## cristobalite-type NOP (space group I2<sub>1</sub>2<sub>1</sub>2<sub>1</sub>), biaxial ε<sub>∥</sub> = -3%, (010) plane
GGA-PBEsol results
calculated E<sub>g</sub>^dir: 5.459 eV

## GaAlB2P4 (space group Amm2), -2% biaxial strain in the (001) plane
revM06 results
calculated E<sub>g</sub>^dir: 2.747 eV
E(ε) − E(0): 9.666 meV per atom
mean in-plane stress (negative in compression): -4.924 GPa

## HfSSe (space group P3m1)
HSE12s results
calculated E<sub>g</sub>^dir: 2.459 eV

## AuCuHgS<sub>4</sub>Si (space group I-4)
TM results
calculated E<sub>g</sub>^dir: 0.172 eV

## B3N2As (space group I-4m2), +0.75% uniaxial strain along [110]
LMBJ results
calculated E<sub>g</sub>^dir: 1.831 eV

## LiCaAs (space group P63/mmc), on the lattice of LiSrAs
HSE03 results
calculated E<sub>g</sub>^dir: 1.567 eV

## AsCuGeS (space group R3m)
HSE results
remark: doubtful
calculated E<sub>g</sub>^dir: 0.330 eV

## MgO<sub>4</sub>Zn<sub>3</sub> (space group R-3m)
HSE results
calculated E<sub>g</sub>^dir: 3.405 eV
expt.: MgO4Zn3 (alloy, P63mc): band gap 3.83 eV (film, optical absorption)

## F<sub>6</sub>NiSr (space group R-3)
HSE results
calculated E<sub>g</sub>^dir: 4.414 eV

## MgSSeTe<sub>2</sub>Zn<sub>3</sub> (space group Pm)
WC results
calculated E<sub>g</sub>^dir: 0.334 eV

## BaMgSe<sub>4</sub>Sn (space group P4/nbm)
r2SCAN+SOC results
calculated E<sub>g</sub>^dir: 2.026 eV

## low-pressure BMg<sub>3</sub>N<sub>3</sub>
revM06 results
calculated E<sub>g</sub>^dir: 4.285 eV

## CdI2-type HfSe<sub>2</sub>, biaxial ε<sub>∥</sub> = -3.6%, (0001) plane
r2SCAN0 results
calculated E<sub>g</sub>^dir: 2.817 eV
expt.: unstrained HfSe2 (1T, P-3m1): smallest direct gap 2.02 eV (reflectivity)

## Al<sub>2</sub>AsP (space group R3m), biaxial ε<sub>∥</sub> = +2.25%, (0001) plane
HSE results
calculated E<sub>g</sub>^dir: 2.631 eV

## 27R-CSi
DD-r2SCANH results
calculated E<sub>g</sub>^dir: 4.571 eV
expt.: CSi (cubic, F-43m): smallest direct gap 6.0 eV (300 K)

## Al<sub>3</sub>AsPSb (space group C222), uniaxially strained by -3% along [010]
HSE results
calculated E<sub>g</sub>^dir: 1.834 eV

## InLiSe<sub>2</sub> (space group P-4m2), fixed LiGaSe<sub>2</sub> cell
HSE results
calculated E<sub>g</sub>^dir: 2.536 eV
expt.: unstrained InLiSe2 (orthorhombic, Pna21): band gap 2.86 eV (direct)

## O<sub>3</sub>PbZn (space group R32)
r²SCAN results
calculated E<sub>g</sub>^dir: 0.200 eV

## ZnIn4As4S (space group R3m)
HSE results
calculated E<sub>g</sub>^dir: 0.540 eV

## Cd<sub>3</sub>MgTe<sub>4</sub> (space group Pmm2)
MN15-L results
calculated E<sub>g</sub>^dir: 1.503 eV

## CdScCsF6 (space group P312)
DD-r2SCANH results
calculated E<sub>g</sub>^dir: 11.11 eV

## GaInN<sub>2</sub> (space group I-42d), (001) biaxial strain, ε<sub>∥</sub> = +1%, ε<sub>⊥</sub> = 0
r2SCAN0 results
calculated E<sub>g</sub>^dir: 2.241 eV
expt.: In0.5Ga0.5N (alloy, wurtzite, P63mc): band gap 1.75 eV (film, 295 K, optical absorption)

## Al<sub>3</sub>As<sub>2</sub>InP<sub>2</sub> (space group Cmm2), fixed InAl<sub>3</sub>P<sub>2</sub>Sb<sub>2</sub> cell
TASK results
calculated E<sub>g</sub>^dir: 2.123 eV

## Br<sub>6</sub>Cu<sub>2</sub>Te (space group R-3), +2.4% uniaxial deformation along [1-100], cell otherwise fixed
M05 results
calculated E<sub>g</sub>^dir: 3.636 eV

## Hg5Se3Te2 (space group Imm2)
M08-SO results
calculated E<sub>g</sub>^dir: 0.740 eV

## Mg7Se2Te5 (space group R3m), +3.6% shear strain between [11-20] and [0001]
CAM-B3LYP results
remark: doubtful: the k-mesh, or the interpolation on it, may be too coarse
calculated E<sub>g</sub>^dir: 7.708 eV

## InN<sub>6</sub>Sc<sub>4</sub>Y (space group C2/m)
HSE results
calculated E<sub>g</sub>^dir: 2.533 eV

## Ag2ZrF6 (space group P-31m)
HSE results
calculated E<sub>g</sub>^dir: 4.589 eV

## AsGaIn<sub>3</sub>P<sub>3</sub> (space group Pm), pressure: 4 GPa
DFT-LDA results
calculated E<sub>g</sub>^dir: 0.490 eV

## CsK2P (space group Fm-3m, cubic), lattice parameters set to RbK2P values
BEEF-vdW results
calculated E<sub>g</sub>^dir: 1.235 eV

## Cl<sub>2</sub>Cs (space group C2/m)
GGA-PBEsol results
calculated E<sub>g</sub>^dir: 2.535 eV

## MgS<sub>4</sub>Zn<sub>3</sub> (space group Pmm2)
mBJ results
calculated E<sub>g</sub>^dir: 3.977 eV
expt.: Zn0.75Mg0.25S (alloy, P63mc): band gap 3.95 eV (film, 300 K, optical transmission)